Simulation summary

NaPO3 (sodium metaphosphate) (R-3c, No. 167), +3% biaxial strain in the (0001) plane, other dimensions held by r2SCAN meta-GGA → avg. in-plane stress (+ = tension) 2.678 GPa
anatase hafnium dioxide (I4_1/amd, No. 141) by DFT (PBEsol) → computed energy band gap 4.3 eV; vs observed: HfO2 (phase not stated): band gap 5.8 eV (approximate)
Ba1 I1 P1 (Cc, No. 9), -2.4% biaxial strain in the (100) plane by HSE06@PBE → computed lowest direct bandgap 0.723 eV
Mg3Ni3MnO8 (R-3m) by PBE+U → magnetic moment 0.2 μB/atom
C1 Hg1 Ru3 (Pm-3m, No. 221) by DFT (PBEsol) (remark: doubtful) → maximum local spin moment 0.004 μ_B
ScB2As3 (P-6m2) by optB88-vdW → E_f 0.1 eV atom⁻¹
Fe5 Ni1 O8 (R-3m, No. 166), -0.75% biaxial strain in the (10-10) plane by DFT (PBE) (remark: not the ground state; doubtful) → c-axis lattice parameter 14.31 Å, D_calc 5.641 g/cm^3, average distance from each atom to its closest neighbor 1.926 Å, shortest Fe–neighbor distance in the first coordination shell 1.900 Å, distance from Fe to its farthest first-shell neighbor 1.987 Å, perpendicular strain ε⊥ along the (10-10) normal 0.936 %
2H-copper(I) aluminate (P6_3/mmc, No. 194) by MACE-MPA-0 (machine-learned potential) → bulk modulus B0 168 GPa; vs observed: CuAlO2 (R-3m): bulk modulus 200 GPa (high-pressure X-ray diffraction)
As2 Ga1 In2 P1 (P3m1, No. 156) by DFT (PBEsol) → bulk modulus B0 62 GPa
Al1 B2 Ga1 N4 (Amm2, No. 38), +1% uniaxial strain along [001] by DFT-LDA → effective mass of electrons 0.48 m_e
MgTiO3 (C2/m) by mBJ → effective mass of electrons 1.83 m_e
Li1 Na1 O6 Ta2 (Cmmm, No. 65) by DFT (PBEsol) (remark: doubtful) → reciprocal of the direction-averaged inverse hole effective mass 1.693 m_e
Mo1 S3 Se1 Ti1 (P3m1, No. 156), -1.5% uniaxial strain along [11-20], other dimensions held by PBE+D3(BJ) → electronic DOS in a window of about ±0.2 eV centered on the Fermi energy 0.210 states/eV per atom
RhIr5Al6 (P4/mmm) by r2SCAN meta-GGA (remark: doubtful) → electronic DOS in a window of about ±0.4 eV centered on the Fermi energy 0.231 states/eV per atom
MgMnZnN3 (Cc), spins ferromagnetic by DFT (PBE) → E_f -0.3 eV atom⁻¹
FeB (iron monoboride) (Pnma, No. 62), -3% uniaxial strain along [100] by MS2 → electronic DOS in a window of about ±0.2 eV centered on the Fermi energy 0.515 states/eV per atom, electron spin polarization in an energy window around EF -66.67 %, maximum local spin moment 1.164 μ_B; vs observed: unstrained FeB (Pnma): ordered moment 1.1 μB (for Fe, 4 K, magnetisation)